compound & symmetry & case & functional & remark & result & lab value \\
\hline
rhombohedral Ni$_3$Cu$_3$Sn$_2$ & R$\bar{3}$m & - & SevenNet-l3i5 (machine-learned potential) & - & C$_{11}$ 213.2 GPa; C$_{12}$ 148.6 GPa; C$_{13}$ 94.79 GPa; C$_{33}$ 230.8 GPa; C$_{44}$ 9.86 GPa & - \\
orthorhombic Nb$_2$O$_5$ (niobium pentoxide) & Cmmm & -0.8% [100] uniaxial strain & HSE06@PBE & - & calculated energy gap 3.44 eV & Nb2O5 (phase not stated): band gap = 3.4 eV (n-type) \\
hexagonal ZnS (zinc sulfide) & P6$_3$mc & under biaxial strain of -0.8% in the (11$\bar{2}$0) plane & PET-OMAD-S (machine-learned potential) & - & E(ε) − E(0) 1.029 meV atom⁻¹; direction-averaged in-plane stress σ$_{ip}$ (positive for tension) -1.073 GPa & - \\
tetragonal RbCuO & I4/mmm & - & PBEsol & - & atomic volume 21.4 Å3/atom & volume = 22.04 Å³/atom (diffraction) \\
trigonal CoNi$_7$Si$_4$ & P$\bar{3}$m1 & at p = 15 GPa & MACE-MPA-0 (machine-learned potential) & - & atomic volume 10.2 Å3/atom & - \\
PtSe$_2$ (platinum diselenide) & - & ultrathin sheet & PBE & - & IP 5.73 eV & - \\
w-BN & P63mc & +3% biaxial strain in the (0001) plane, other dimensions held & PBE+D3(BJ) & - & calculated lowest direct bandgap 7.800 eV & BN (hexagonal layered, P63/mmc): smallest direct gap = 6.36 eV (film, 300 K, photocurrent excitation spectroscopy) \\
monoclinic In$_3$Al$_2$As$_5$ & Cm & under biaxial strain of +1.5% in the (001) plane & SevenNet-0 (machine-learned potential) & - & E(ε) − E(0) 2.966 meV atom⁻¹; direction-averaged in-plane stress σ$_{ip}$ (positive for tension) 1.166 GPa & - \\
monoclinic CdSbSe$_3$ & C2/m & - & PBE+D3(BJ) & - & calculated lowest direct bandgap 0.643 eV & - \\
rhombohedral Hg$_2$STe & R$\bar{3}$m & - & PBE & doubtful: it includes the strain energy of another functional's geometry & E$_{form}$ 0.07 eV atom⁻¹ & - \\
monoclinic Cd$_4$ZnTe$_5$ & Cm & under biaxial strain of -0.5% in the (001) plane & Stillinger-Weber (force field) & - & E(ε) − E(0) 0.375 meV atom⁻¹; direction-averaged in-plane stress σ$_{ip}$ (positive for tension) -0.374 GPa & - \\
β-platinum dioxide & - & under biaxial strain of -1.2% in the (001) plane & r2SCAN & - & E(ε) − E(0) 4.276 meV atom⁻¹; direction-averaged in-plane stress σ$_{ip}$ (positive for tension) -5.022 GPa & - \\